DFT results

[GFN1-xTB (tight binding)] C3Si2 (Imm2, no. 44): mean atomic volume = 10.1 Å³ per atom
[PBEsol] Cu2PbSeTe2 (Cmc21, no. 36): lowest ω_opt(Γ) (< 0 if imaginary) = 22.05 cm-1
[HSE06] CaLaPt2Zn2 (P-3m1, no. 164) (remark: without LO-TO splitting): highest optical phonon frequency at Γ = 197 cm-1
[r²SCAN+D3(BJ)] YZnNS (R-3m): computed band-gap energy = 1.28 eV
[optB86b-vdW] Zr2RuZn (P4/mmm, no. 123) (remark: doubtful): mean Fermi speed = 3.379 10⁵ m/s
[PBEsol] FePt3B2 (Fmm2), on the lattice of FeNi3B2: density of states N(E) averaged over approximately EF ± 0.2 eV = 0.456 states/eV per atom, spin polarization near the Fermi level = 8.91 %, largest single-site spin moment (m_max) = 0.353 Bohr magnetons
[PET-MAD-S 1.6 (machine-learned potential)] SiC (Imm2, no. 44) (remark: without LO-TO splitting): highest optical phonon frequency at Γ = 883 cm-1 [lab value: SiC (3-layer polytype, F-43m): highest zone-centre phonon 795 cm⁻¹ (Raman)]
[mBEEF] BaTeS2 (P4mm, no. 99): mean atomic volume = 29.1 Å³ per atom